With TASK, we obtain for LiMgP (space group R-3m) a calculated band gap of 2.54 eV. Experiment gives LiMgP (F-43m) a band gap of 2.43 eV (optical). Calculations on the Mg-Y-Ni-Ga compound MgYNi$_2$Ga$_2$ (space group P$\bar{3}$m1, No. 164) with PBEsol yield a lowest optical phonon at the zone centre (negative if imaginary) of 91.24 cm⁻¹, a resistivity from phonons at 300 K (in the basal plane) of 20.25 μΩ cm, a resistivity from phonons at 300 K (along c) of 49.99 μΩ cm, an electron-phonon coupling constant λ of 0.732 and an electrons' mean free path at 300 K of 4.651 nm. Calculations on the cesium rubidium vanadium nitride CsRbV$_2$N$_4$ (space group F$\bar{4}$3m, No. 216) with PBEsol+SOC yield a mean electron effective mass of 0.21 electron masses. Calculations on Y3Sb2Se (space group P-3m1) with r²SCAN yield a formation energy of -1.63 eV per atom.